Computed values

HSE gives a neutral Si vacancy (3-fold site) in LaPtSi2 (Cmcm) (32-atom cell) a density of states within about 0.4 eV of the Fermi energy of 0.305 states/eV per atom.

GGA-PBEsol gives Ce replacing Nb in β-diniobium carbide (P$\bar{3}$1m, #162) (1-in-18 replacement) a density of states within about 0.4 eV of the Fermi energy of 0.619 states/eV per atom.

GGA-PBEsol gives orthorhombic barium cobaltite (100) (Cmcm, #63) (8.5 Å thick film) a density of states within about 0.2 eV of the Fermi energy of 0.653 states/eV per atom and a spin polarization near E$_{F}$ of -45.18 %.

vdW-DF2 gives LaP2 (Cc) (remark: doubtful: it includes the strain energy of another functional's geometry) a formation energy from the elements of -1.07 eV per atom.

HSE gives a thin (11$\bar{2}$0)-oriented layer of YHfP$_{2}$ (approximately 8 Å thick, indexed in the ordered unit cell, with Lu on the outermost Y sites) an electron work function of 3.78 eV.

r²SCAN gives Sn replacing Sb in rhombohedral Fr$_{3}$K$_{2}$AgSb$_{2}$ (R$\bar{3}$m, #166) (1-in-8 replacement) a ΔE$_{sub}$ of 1.65 eV.

r²SCAN predicts that Nb replacing Mo in tetragonal MoPt$_{2}$Cu (P4/mmm, #123) (1-in-8 replacement) has a length of lattice vector a of 2.774 Å, a c lattice constant of 7.465 Å, a mean dopant–neighbour distance over the 12 closest atoms of 2.773 Å and a relative variation of the volume per atom of 0.468 %.

GGA-PBEsol gives monoclinic Ca$_{2}$Cr$_{3}$O$_{8}$ (110) (C2/m, #12) (5.1 Å thick film) a mean NN distance of 1.826 Å, a film thickness measured between the outermost atomic centers of 5.004 Å and a shortest nearest-neighbor distance of 1.644 Å.

r2SCAN+SOC predicts that monoclinic Cd$_{4}$ZnTe$_{5}$ (Cm, #8) (remark: doubtful: it includes the strain energy of another functional's geometry) has a formation energy from the elements of -0.55 eV per atom.

GGA-PBEsol gives the (10-10) surface of Ti2Pt3Cu3 (R32) (10.1 Å film) a surface energy of 2.14 J/m^2.

GGA-PBEsol predicts that the (110) surface of Pd4NiIn5 (P4/mmm) (9.1 Å film) has a surface energy of 0.96 J/m^2.

PET-MAD-S 1.6 (machine-learned potential) gives CsCl-type AgCd (110) (11.7 Å thick film) a surface energy of 0.79 J/m^2.

AM05 predicts that tetragonal sodium perrhenate (101) (I4$_{1}$/a, #88) (9.8 Å thick film) has a surface energy of 0.16 J/m^2.

HSE gives monoclinic LuO$_{2}$ (C2/m, #12) a calculated widest band gap in the vicinity of the Fermi level of 5.903 eV and a calculated energy of the lowest unoccupied state relative to the highest occupied state of 5.903 eV.

r²SCAN predicts that monoclinic MoSi$_{3}$C$_{4}$ (Cm, #8) has a shortest nearest-neighbor distance of 1.867 Å.

r²SCAN predicts that monoclinic indium niobate (010) (5.8 Å thick film) has an ionization potential of 7.51 eV.

GGA-PBEsol gives CdZnSeTe (Cc) a calculated energy gap of 0.74 eV.

r2SCAN+D3(BJ) predicts that monoclinic Mo$_{2}$VSe$_{5}$Te (Cm, #8) has a density of states within about 0.2 eV of the Fermi energy of 0.129 states/eV per atom, a spin polarization near E$_{F}$ of -39.72 % and a maximum local spin moment of 0.894 μB.

DFT-LDA gives tetragonal MgAg$_{2}$GeSe$_{4}$ (100) (I$\bar{4}$, #82) (8.9 Å thick film) an EA of 4.85 eV.

rVV10 predicts that Cr substituting for Mo (site 2 of 2) in Mo3VSe8 (P-6m2) (1 in 9) has a density of states within about 0.4 eV of the Fermi energy of 0.184 states/eV per atom, a spin polarization near E$_{F}$ of -23.36 %, a total spin moment m$_{s}$ of the cell of 2.814 μB and a maximum local spin moment of 0.921 μB.

r2SCAN+D3(BJ) gives an ultrathin sheet of rhombohedral antimony phosphide (R3m, #160) (1L) a mean NN distance of 2.565 Å, a separation of the outermost nuclei along the surface normal of 1.417 Å and a length of lattice vector a of 3.704 Å.

r2SCAN+SOC gives tetragonal MgHfZrPd (110) (P4mm, #99) (11.5 Å thick film) an electron work function of 3.93 eV.

PET-OMAD-S (machine-learned potential) gives As replacing Au in hexagonal Hf$_{4}$AuGeN$_{2}$ (P$\bar{6}$m2, #187) (1-in-4 replacement) a ΔE$_{sub}$ of -0.23 eV.

HSE gives the (10-10) surface of ScHf2Rh4Zn (R-3m) (5.2 Å film) a calculated energy gap of 0.00 eV.

GGA-PBEsol predicts that trigonal MgHf$_{2}$Ni$_{4}$Al (10$\bar{1}$0) (P$\bar{3}$m1, #164) (7.1 Å thick film) has an electron work function of 4.00 eV.

HSE predicts that tetragonal Y$_{4}$Mn$_{3}$Re$_{3}$Ni$_{2}$Si$_{8}$ (I$\bar{4}$2m, #121) has a formation energy from the elements of -0.64 eV per atom.

WC predicts that Sb substituting for S (3-fold site) in Cs2PbZn2S4 (C2/m) (1 in 12) has a total spin moment m$_{s}$ of the cell of 0.990 μB and a maximum local spin moment of 0.220 μB.

GGA-PBEsol predicts that Pd replacing Co in full-Heusler Co$_{2}$FeAl (1-in-16 replacement) has a density of states within about 0.4 eV of the Fermi energy of 0.548 states/eV per atom, a spin polarization near E$_{F}$ of -27.26 %, a total spin moment m$_{s}$ of the cell of 40.22 μB and a maximum local spin moment of 2.782 μB.

r²SCAN gives a neutral La-on-Mg antisite defect in monoclinic Mg$_{2}$LaCo$_{9}$ (C2/m, #12) (36-atom cell, chemical potentials of the pure elements) an energy of formation of 0.20 eV.

When undoped Ba3V2O8 (R-3m) is measured, the optical gap is 3.57 eV (powder, diffuse reflectance edge). HISS predicts that Ca substituting for Ba (6-fold site) in Ba3V2O8 (R-3m) (8.33% Ca) has a calculated widest band gap in the vicinity of the Fermi level of 6.259 eV and a calculated energy of the lowest unoccupied state relative to the highest occupied state of 6.259 eV.

r2SCAN+D3(BJ) gives a neutral vacancy on the Pt sublattice in triclinic VPt$_{2}$S$_{4}$Te$_{2}$ (P$\bar{1}$, #2) (cell size N$_{atoms}$ = 36) a density of states within about 0.4 eV of the Fermi energy of 0.353 states/eV per atom and a maximum local spin moment of 1.374 μB.

GGA-PBEsol gives the (10-10) surface of Ta3V3Rh2 (R32) (6.0 Å film) a density of states within about 0.2 eV of the Fermi energy of 1.327 states/eV per atom.